Computed values

Compound  Space group  Case  Functional  Remark  Result  lab value
B2 ScIr  -  -  DFT (PBE)  -  formation energy -1.0 eV/atom  formation enthalpy -180 kJ/mol, or -0.93 eV per atom (give or take 0.031, by direct synthesis calorimetry)
orthorhombic Br3 Ge1 Na1  No. 63  -  r2SCAN+rVV10  -  formation energy -1.0 eV/atom  -
PbBi2O4Br2  Ccce  -  r2SCAN+rVV10  -  magnetic moment 0.0 μB/atom  -
orthorhombic Co1 Cs1 O2  No. 33  transition: Néel  r2SCAN+U fit to orders, mean field  -  mean-field Néel temperature by the fit to orders 1111 K  -
rhombohedral Gd2 Ni7  No. 166  -  r2SCAN meta-GGA  -  magnetic moment 1.4 μB/atom  Gd2 Ni7 (phase not stated): saturation moment per atom 1.406 μB (probably not fully saturated)
rhombohedral Cl2 O8 V9  No. 166  -  r2SCAN+rVV10  the magnetic order is undecided  largest atomic moment 2.09 μB; magnetisation 0.17 T; lead of parallel spins over the best other order -446 meV per magnetic atom  -
cubic Cu3 Sn1  No. 221  -  r2SCAN meta-GGA  -  volume 14 Å³/atom  Cu3 Sn1 (Cmcm): volume 14.27 Å³/atom (293 K, diffraction)
tetragonal Mn2 Si2 Sr1  No. 139  double counting: fixed, kelvin: 600  PBEsol+DMFT at 600 K with a fixed double counting, paramagnetic  -  paramagnet's gap by DMFT 0.0 eV; paramagnet's largest lasting local moment along one axis by DMFT 3.2 μB; largest instantaneous local moment along one axis by DMFT 3.42 μB  -
monoclinic Cr1 Li4 O8 V3  No. 12  -  r2SCAN+U  -  formation energy -2.5 eV/atom  -
tetragonal Ir1 Pt1 Si2 U1  No. 129  -  r2SCAN meta-GGA  -  calculated band gap 0.0 eV  -
SrMgZnN2  Pnma  -  HSEsol  -  calculated least direct gap 2.67 eV; density 5.20 g/cm³; energy above competing phases 88 meV/atom  -
monoclinic Ca6 Ir2 Y1  No. 15  -  r2SCAN meta-GGA  -  volume 31 Å³/atom  -